First-principles data

| Formula | Symmetry | Case | Theory | Result | experiment |
|---|---|---|---|---|---|
| zinc-blende HgSe | - | - | r²SCAN+rVV10 | E<sub>f</sub> -0.2 eV atom⁻¹ | formation enthalpy = -46 kJ/mol, or -0.24 eV/atom (298 K, thermochemical tables) |
| LuCd<sub>4</sub>O(BO<sub>3</sub>)<sub>3</sub> | Cm | structure relaxed at the r²SCAN level | an optimally tuned hybrid with spin-orbit coupling | theoretical E<sub>g</sub> 4.7 eV | - |
| MAX-phase Ti<sub>2</sub>GeC | - | - | rev-vdW-DF2 | E<sub>f</sub> -0.9 eV atom⁻¹ | - |
| Ru<sub>3</sub>Sn<sub>7</sub> | Im-3m | - | PET-OMATPES (a learned potential that was trained on r²SCAN), at its own relaxed structure and not DFT's | E<sub>f</sub> -0.2 eV atom⁻¹ | - |